Calculated properties

When Sr3Au2Ga3 [Cmcm] is calculated with DFT-r2SCAN, the Sr 4d PDOS at E_F (states/eV/Sr atom) is 0.55, the Au 5d PDOS at E_F (states/eV/Au atom) is 0.11, the Ga 4s PDOS at E_F (states/eV/Ga atom) is 0.029 and the Ga 4p PDOS at E_F (states/eV/Ga atom) is 1.13.
We ran DFT-r2SCAN on β-molybdenum monoboride [Cmcm] and found that its K_0 is 324 GPa. In the lab, MoB (I41/amd) shows a bulk modulus of 311 GPa (powder, angle-dispersive X-ray diffraction in a diamond anvil cell).
When K2PmTbSe4 [P2/m] is calculated with r2SCAN+rVV10, the occupation n_3p per K atom is 6.0, the occupied K 3p band centre relative to the VBM is -13.08 eV, the occupation n_5d per Pm atom is 1.8, the occupation n_5d per Tb atom is 1.8, the occupation n_4p per Se atom is 4.9 and the occupied Se 4p band centre relative to the VBM is -1.49 eV.
We ran DFT-HSE06 on KC3O5N4H [P-1] and found that its calculated electronic band gap is 3.8 eV.
We ran r2SCAN+U on ZnMnP2O7 [P-1] and found that its Mn quadrupolar coupling constant C_Q (absolute value) is 66.6 MHz and its highest ν_NQR(Mn) is 18.0 MHz.
When V2O3F [C2] is calculated with r2SCAN+U, the occupation n_3d per V atom is 3.0, the occupied V 3d band centre relative to the VBM is -3.01 eV, the occupation n_2p per O atom is 4.9, the occupied O 2p band centre relative to the VBM is -4.20 eV, the occupation n_2p per F atom is 5.6 and the occupied F 2p band centre relative to the VBM is -5.97 eV.
We ran DFT-HSE06 on MgVSi2O6 [C2/c] and found that its calculated electronic band gap is 3.1 eV.
We ran r2SCAN+U on Sr4CuZnW2O12 [P4/m] and found that its antiferromagnetic ordering temperature is 22 K, its T_MF is 50 K, its Curie–Weiss θ is -58 K, its magnon bandwidth is 28 meV and its maximum spin-wave velocity is 23 km/s.
We ran DFT-r2SCAN on BaI2·2H2O [C2/c] and found that its K_0 is 24 GPa.
When Ti2NbNi2 [P4/mbm] is calculated with DFT-r2SCAN, the interband ε_2 at 0.5 eV is 99, the interband ε_2 at 0.75 eV is 68, the interband ε_2 at 1 eV is 58, the interband ε_2 at 1.25 eV is 40, the interband ε_2 at 1.5 eV is 28 and the interband ε_2 at 2 eV is 24.
We ran r2SCAN+U on PbMnO3 [Pm-3m] and found that its bare intraband plasma frequency ħω_p is 3.29 eV, its ħω of the lowest plasmon is 11.11 eV, its solar absorptance of an opaque sample is 65 %, its visible light transmission (VLT) through a 10 nm film is 74 % and its average imaginary part of the interband relative permittivity (800–2500 nm) is 9.3.
We ran DFT-HSE06 on KSc5Se8 [C2/m] and found that its calculated electronic band gap is 1.9 eV.